K2Tl2P2S6 (C2/m) was studied in DFT-HSE06, where its calculated direct gap Eg^dir equals 3.30 eV, its calculated band gap including spin-orbit coupling equals 3.03 eV and its calculated lowest direct energy gap with spin–orbit effects equals 3.13 eV.
Within r²SCAN+rVV10, FrHBr2 (C2/c) is found to have a calculated direct gap Eg^dir of 4.96 eV, a calculated band gap including spin-orbit coupling of 4.76 eV and a calculated lowest direct energy gap with spin–orbit effects of 4.81 eV.
Within DFT-HSE06, the rubidium neptunium chloride Rb2NpCl8 (P-1) is found to have a calculated direct gap Eg^dir of 3.57 eV.
Ag2InAsS4 (P1) was studied in DFT-HSE06, where its calculated direct gap Eg^dir equals 1.62 eV and its calculated band gap including spin-orbit coupling equals 1.51 eV.
Within DFT-HSE06, the sodium barium lead chloride Na2BaPbCl6 (R3) is found to have a calculated direct gap Eg^dir of 5.22 eV, a calculated band gap including spin-orbit coupling of 4.59 eV and a calculated lowest direct energy gap with spin–orbit effects of 4.61 eV.
Within DFT-HSE06, the cesium potassium gold arsenide Cs3K2AuAs2 (R-3m) is found to have a calculated direct gap Eg^dir of 1.99 eV, a calculated band gap including spin-orbit coupling of 1.60 eV and a calculated lowest direct energy gap with spin–orbit effects of 1.76 eV.
Within GW (G0W0 from r²SCAN), AgZn2GaTe4 (I-42m) is found to have a calculated direct gap Eg^dir of 1.86 eV, a quasiparticle weight at the valence band maximum of 0.78, a renormalisation factor Z at the conduction-band minimum of 0.79, a calculated band gap including spin-orbit coupling of 1.63 eV and a calculated lowest direct energy gap with spin–orbit effects of 1.63 eV.
Within r²SCAN+U, the barium nickel technetium oxide Ba4NiTc2O12 (R-3m) is found to have a calculated direct gap Eg^dir of 1.53 eV.
CsGdCrS3 (Cmcm) was studied in DFT-HSE06, where its calculated direct gap Eg^dir equals 2.23 eV.
Within DFT-HSE06, Na3CeSc3Se8 (R-3m) is found to have a calculated direct gap Eg^dir of 2.00 eV, a calculated band gap including spin-orbit coupling of 1.73 eV and a calculated lowest direct energy gap with spin–orbit effects of 1.84 eV.
cadmium mercury thiocyanate (HgCd(SCN)4) (I-4) was studied in DFT-HSE06, where its calculated direct gap Eg^dir equals 3.73 eV, its calculated band gap including spin-orbit coupling equals 3.60 eV and its calculated lowest direct energy gap with spin–orbit effects equals 3.73 eV. In the lab, it shows a band gap of 3.27 eV.
Ba2CaO2I2 (I4/mmm) was studied in DFT-HSE06, where its calculated direct gap Eg^dir equals 4.49 eV, its calculated band gap including spin-orbit coupling equals 4.27 eV and its calculated lowest direct energy gap with spin–orbit effects equals 4.45 eV.